Calculated properties

BEEF-vdW run on Fe4Co2PtNi3 [Amm2, No. 38] finished: density of states within about 0.2 eV of the Fermi energy = 0.796 states/eV per atom, degree of spin polarisation around E_F = -57.35 %, max. atomic spin moment m_s = 2.802 μ_B
PBEsol+DMFT run on TaMnNi5Rh [Pmmm], +1.6% uniaxial strain along [010], other dimensions held finished: calculated energy gap = 0.00 eV
DFT-r2SCAN run on Ba3LaZn4 [P4/mmm] finished: V/N = 31.8 A^3/atom
DFT-r2SCAN run on Ni3Cu [Pmmn, No. 59] finished: volumetric mass density = 9.264 g/cm^3, ⟨d_NN⟩ = 2.456 Å, lattice constant a = 4.075 Å, b lattice parameter = 4.955 Å, c-axis lattice parameter = 4.254 Å, average of the 12 shortest interatomic distances from the Ni site = 2.476 Å
DFT-HSE06 run on CuNb13O33 [C2/m, No. 12], +3% biaxial strain in the (100) plane finished: lattice constant a = 22.02 Å, b lattice parameter = 3.910 Å, c-axis lattice parameter = 15.91 Å, volumetric mass density = 4.365 g/cm^3, ⟨d_NN⟩ = 1.861 Å, shortest Cu–X distance (X in the first shell) = 1.815 Å; vs lab value: CuNb13O33 (C2/m): a = 22.485, b = 3.818, c = 15.378 Å (single crystal, 294 K, single-crystal diffraction, on the paper's own axes)
HSE06+BSE run on Li2MgBr4 [Cmmm, No. 65] finished: n(589 nm) with excitonic effects = 2.027
rSCAN run on RbCuGaF6 [P312, No. 149] finished: magnetic moment per atom = 0.11 μB/atom
HSE06+D3(BJ) run on C14H6Br2O2 [P-1, No. 2], at 8 GPa (remark: doubtful: the cell isn't fully relaxed) finished: electron effective mass m* = 1.46 mₑ
DFT-HSE06 run on MnFe3Co2Ni4 [Pmm2] finished: density of states within about 0.2 eV of the Fermi energy = 0.363 states/eV per atom, degree of spin polarisation around E_F = -43.43 %, max. atomic spin moment m_s = 3.840 μ_B
r2SCAN+rVV10 run on NbCoCu4 [F-43m, No. 216] finished: V/N = 12.1 A^3/atom
DFT (LDA) run on MnNiGe [P6_3/mmc, No. 194] finished: E_f = -0.21 eV/atom
MN15 run on 3R-tungsten disulfide [R3m, No. 160] finished: calculated energy gap = 3.11 eV; vs lab value: optical gap 2.07 eV (3R)
DFT-r2SCAN run on CaSbO3 [C2/m, No. 12], on the lattice of SrSbO3 finished: bulk modulus = 111 GPa
N12-SX run on SbGa3Se6 [P2_1/m, No. 11], on the lattice of SbAs3Se6 finished: calculated energy gap = 1.36 eV
DFT-HSE06 run on Nb8Ag [I4/mmm, No. 139] finished: V/N = 17.8 A^3/atom
r2SCAN+D3(BJ) run on carbon diselenide [Pnma, No. 62] finished: harmonic mean of the directional hole effective masses = 1.146 mₑ
DFT-r2SCAN run on TaNb2Cr2N5 [Imm2], at 5 GPa finished: density of states within about 0.2 eV of the Fermi energy = 0.402 states/eV per atom, degree of spin polarisation around E_F = 1.74 %, max. atomic spin moment m_s = 2.553 μ_B
PET-MAD-S 1.6 (machine-learned potential) run on Mg3Cu2Zn2P4 [P-3m1, No. 164] finished: elastic constant C44 = 13.59 GPa, Poisson's ratio from the Hill-averaged bulk and shear moduli = 0.346, v_L (polycrystal) = 5.422 km s⁻¹, shear sound speed (polycrystalline) = 2.629 km s⁻¹, Debye temperature (elastic) = 347.4 K
r2SCAN+D3(BJ) run on C9H10As2 [P2_1, No. 4] finished: calculated min. direct gap = 3.295 eV
PET-OMAD-S (machine-learned potential) run on Ti8LiPdZn2 [I4/mmm, No. 139] finished: bulk modulus = 107 GPa
MACE-MPA-0 (machine-learned potential) run on Ni2CuIn2 [P3m1, No. 156] finished: Voigt–Reuss–Hill shear modulus = 37.26 GPa, Hill Young's modulus E_H = 99.29 GPa, elastic constant C11 = 152.8 GPa, elastic constant C12 = 94.80 GPa, elastic constant C13 = 48.61 GPa, elastic constant C33 = 198.9 GPa
MACE-MPA-0 (machine-learned potential) run on VTi2Si2C5 [P3m1, No. 156], +3% biaxial strain in the (11-20) plane finished: V/N = 12.2 A^3/atom
GFN1-xTB (tight binding) run on Pb4MgSeTe4 [I4/mmm, No. 139] finished: bulk modulus = 84 GPa
SevenNet-l3i5 (machine-learned potential) run on Fe2MnNiGe8 [Immm, No. 71] finished: E_f = -0.04 eV/atom